Computed values

| Formula | Space group | Case | Method | Remark | Result | measured |
|---|---|---|---|---|---|---|
| BeZn5Se6 | P3m1 | - | DFT (LDA) | - | mean electron mass 0.11 electron masses | - |
| BeZn3SeTe3 | Amm2, no. 38 | - | DFT-PBEsol | - | transverse speed of sound in a polycrystal 2.266 km/s; elastic Debye temperature 257.3 K | - |
| MgAg2GeSe4 | I-4, no. 82 | ε_[100] = +1.6%, uniaxial | PET-MAD-S 1.6 (machine-learned potential) | without LO-TO splitting | top optical phonon 285 cm⁻¹ | - |
| RuPt | P4/mmm | - | mBEEF | - | volume 13.9 Å³ per atom | - |
| PbCd2SSe2 | P-3m1, no. 164 | - | TM | - | hole mass (harmonic mean over directions) 0.484 m_e | - |
| BaPdSi2 | R-3m, no. 166 | - | M06-SX | - | density of states within about 0.2 eV of the Fermi level 0.255 states/eV per atom; mean Fermi velocity 8.064 10⁵ m/s | - |
| hexagonal vanadium disilicide | - | - | optB88-vdW | - | density of states within about 0.4 eV of the Fermi level 0.469 states/eV per atom | - |
| Sr7CaAs4 | C2/m | - | SCAN+rVV10 | - | volume 31.8 Å³ per atom | - |
| MgTi2C | R3m, no. 160 | - | vdW-DF2 | - | calculated band gap 0.00 eV | - |
| MgIn2Se4 (magnesium indium selenide) | I-42m, no. 121 | +1.6% (110) biaxial strain, out-of-plane dimension fixed | DFT-r2SCAN | - | calculated band gap 1.46 eV | - |
| Ru5Si | Cmmm, no. 65 | - | DFT-r2SCAN | - | volume 13.4 Å³ per atom | - |
| YNi3Si2 | Cmmm | - | PET-OMat-S (machine-learned potential) | without LO-TO splitting | top optical phonon 447 cm⁻¹ | - |
| CdZn2S2Se | C222, no. 21 | (001) plane strained biaxially by +1.5% | DFT-HSE06 | - | volume 20.8 Å³ per atom | - |
| Cs2CaTeS | Ima2, no. 46 | - | DFT (LDA) | - | volume 40.3 Å³ per atom | - |
| Ca2CdS3 | Immm | - | DFT-PBEsol | - | calculated smallest direct gap 0.749 eV | - |
| Al4PAs2Sb | I-42m, no. 121 | ε_[100] = +2%, uniaxial | DFT-PBEsol | - | lowest optical phonon at the zone centre (negative if imaginary) 84.84 cm⁻¹; mean lattice thermal conductivity at 300 K 30.06 W/(m K); lattice thermal conductivity across the c axis at 300 K 31.15 W/(m K); lattice thermal conductivity along the c axis at 300 K 27.86 W/(m K); mean lattice thermal conductivity at 300 K with a single isotope of each element 30.45 W/(m K) | - |
| Gd3ScO | Pm-3m, no. 221 | (001) plane strained biaxially by +1.2% | MACE-MPA-0 (machine-learned potential) | not the ground state; without LO-TO splitting | top optical phonon 324 cm⁻¹ | - |
| RuRh4Al5 | P4/mmm, no. 123 | - | DFT-PBEsol | - | resistivity at 300 K 5.4 μΩ cm | - |
| CaMo2O5 | P21/m, no. 11 | - | DFT-PBEsol | - | density of states within about 0.4 eV of the Fermi level 0.439 states/eV per atom | - |
| Ti3VNiZn | Imm2, no. 44 | - | DFT-r2SCAN | doubtful: the cell and its end members may not have kept one structure | energy of mixing from Ti4NiZn and V4NiZn in the P4/mmm structure 52.07 meV/atom | - |
| Fe2Ga2S5 | P-3m1, no. 164 | ε_[11-20] = +1.2%, uniaxial | PBEsol+SOC | not the ground state | net moment 0.82 μB per atom | - |
| CsLiSe | P-6m2, no. 187 | - | DFT-HSE06 | - | calculated band gap 2.93 eV | - |
| Zr2Zn2Al3In | Fmmm, no. 69 | - | DFT-r2SCAN | - | energy of formation -0.45 eV per atom | - |
| InGa4Sb5 | Imm2 | - | PET-OMat-S (machine-learned potential) | - | lowest optical phonon at the zone centre (negative if imaginary) 37.49 cm⁻¹; mean lattice thermal conductivity at 300 K 10.49 W/(m K); mean lattice thermal conductivity at 300 K with a single isotope of each element 10.59 W/(m K) | Ga0.8In0.2Sb (alloy, F-43m): thermal conductivity = 0.068 W/(cm K) (polycrystal, 300 K) |
| Ga2AlAs3 | I-4m2 | +2% biaxial strain in the (001) plane | DFT-PBEsol | - | energy relative to the unstrained cell 5.867 meV/atom; mean in-plane stress, positive in tension 2.084 GPa | - |
| La4Pt2Cu3Ag3 | Fmm2 | - | DFT-r2SCAN | - | mean distance from Ag to its 3 nearest neighbours 2.654 Å | - |
| Ga3AlAs3N | Pmm2, no. 25 | in the Ga3AlP3N lattice | DFT-PBEsol | without LO-TO splitting | top optical phonon 549 cm⁻¹ | - |
| AgHgPO4 | Pc, no. 7 | - | DFT-r2SCAN | - | static permittivity 10.5 | - |
| TaPt | P4/mmm, no. 123 | - | DFT-r2SCAN | without LO-TO splitting | top optical phonon 161 cm⁻¹ | - |
| Ag2CdSiS4 | Pmn21 | - | DFT-PBEsol | doubtful | static permittivity 9.6 | - |
| cubic hafnium(IV) nitride | I-43d, no. 220 | - | DD-r2SCANH | - | calculated smallest direct gap 1.883 eV | band gap = 1.8 eV (at an unstated temperature, by x-ray absorption and emission) |
| Mg2STe | P3m1, no. 156 | ε_[0001] = -1%, uniaxial | DFT (LDA) | - | volume 26.6 Å³ per atom | - |